| Formula | Method | Volume per atom [Å³/atom] | expt. |
|---|---|---|---|
| T′-neodymium copper oxide | r2SCAN+D3 | 13.5 | volume = 13.53 Å³/atom (diffraction) |